1T-HfSe2 [P-3m1], +4.5% shear strain between [11-20] and [0001] by HSE (remark: doubtful: the step to a band edge, which was taken from another method's bands, may not hold here) -> calculated band gap E_g 0.94 eV; vs measured: unstrained HfSe2 (P-3m1): band gap 1.13 eV
Li₂TaNbO₆ [R3], -1.6% (0001) biaxial strain by LDA (remark: doubtful) -> electron effective mass 1.18 m0
MoNbS₄ [P6̄m2] by LDA -> compression modulus 65 GPa
Cu₂InGaSe₄ [I4̄], under uniaxial strain of +1.5% in the [001] direction by vdW-DF -> volume per atom 26.4 Å³/atom
GeSiN₂O [Cc], under uniaxial strain of +2% in the [010] direction by GGA-PBEsol -> static dielectric constant κ 6.8
ZnO [F4̄3m], -1.5% (111) biaxial strain by LDA -> calculated min. direct gap 0.640 eV; vs measured: unstrained ZnO (zinc blende, F-43m): band gap 3.27 eV
Sr₂BiNbO₆ [Pmm2] by GGA-PBE -> electron effective mass 1.81 m0
Bi₂Sb₄Se₆Te₃, two-dimensional structure, both in-plane lattice constants changed by +2.4% by GLLB-SC -> reciprocal of the direction-averaged inverse hole effective mass 1.064 m0
CuC5N3H4S [P21], +0.5% biaxial strain in the (001) plane by PBE+D3(BJ) -> maximum distance from Cu to its first-shell neighbors 1.989 Å, lattice strain Δd/d_0 of the (001) planes -0.596 %
KMoAl₂F₆ [Fm3̄m] by LDA -> net magnetic moment μ 0.30 μB per atom
TiCoSi [P6̄2m], +0.5% (0001) biaxial strain by GGA-PBE -> density of electronic states g(E) within roughly 0.2 eV on either side of the Fermi level 0.786 states/eV per atom, total energy per atom referenced to zero strain 0.684 meV per atom, mean in-plane stress σ_∥ (positive = tensile) 1.404 GPa
ZrSnS4 [P2/m], -1% uniaxial strain along [001] by PBE+D3(BJ) -> volume per atom 22.2 Å³/atom
rock-salt ZrN [Fm-3m], +1.6% biaxial strain in the (001) plane by WC -> density of electronic states g(E) within roughly 0.2 eV on either side of the Fermi level 0.335 states/eV per atom, mean Fermi velocity ⟨v_F⟩ 10.06 10⁵ m/s, total energy per atom referenced to zero strain 12.17 meV per atom, mean in-plane stress σ_∥ (positive = tensile) 9.557 GPa
ZrSSe, sheet by LDA -> reciprocal of the direction-averaged inverse hole effective mass 0.187 m0, average two-dimensional elastic modulus E_2D 70.99 N/m
NbNi9Ga2 [P4/mmm] by PW91 -> calculated band gap E_g 0.00 eV
WMoCuAl5 [P4/mmm] by PW91 -> E_form -0.22 eV per atom
wurtzite BeS [P6₃mc] by PET-MAD-S 1.6 (machine-learned potential) -> stiffness matrix element C44 53.17 GPa
ordered Zr₀.₇₅Ti₀.₂₅N [R3̄m] by LAK -> density of electronic states g(E) within roughly 0.2 eV on either side of the Fermi level 0.320 states/eV per atom
monoclinic HfO₂ by GGA-PBEsol -> volume per atom 11.5 Å³/atom; vs measured: volume 11.53 Å³/atom (diffraction)
HfZr₂TiO₈ [Amm2] by SCAN (remark: doubtful) -> reciprocal of the direction-averaged inverse hole effective mass 1.694 m0
V₂SSe₂ [P3̄m1], at 2 GPa by rSCAN (remark: doubtful: the run may have ended in a false, metastable or unconverged electronic or spin state) -> density of electronic states g(E) within roughly 0.2 eV on either side of the Fermi level 0.429 states/eV per atom, DOS spin polarization near E_F 99.90 %, maximum site-projected spin moment 1.953 μ_B
ordered Mg₀.₆Zn₀.₄Se [Immm] by GGA-PBEsol -> compression modulus 71 GPa
GeSi₃C₃Sn [Cm], under uniaxial strain of +2% in the [100] direction by r²SCAN -> calculated min. direct gap 0.383 eV
ZrPb₄Ge₅ [I4̄] by PET-OMat-S (machine-learned potential) -> Voigt–Reuss–Hill shear modulus 5.26 GPa, Hill Young's modulus E_H 15.12 GPa, stiffness matrix element C11 44.08 GPa, stiffness matrix element C12 38.29 GPa, stiffness matrix element C13 35.95 GPa, stiffness matrix element C33 44.67 GPa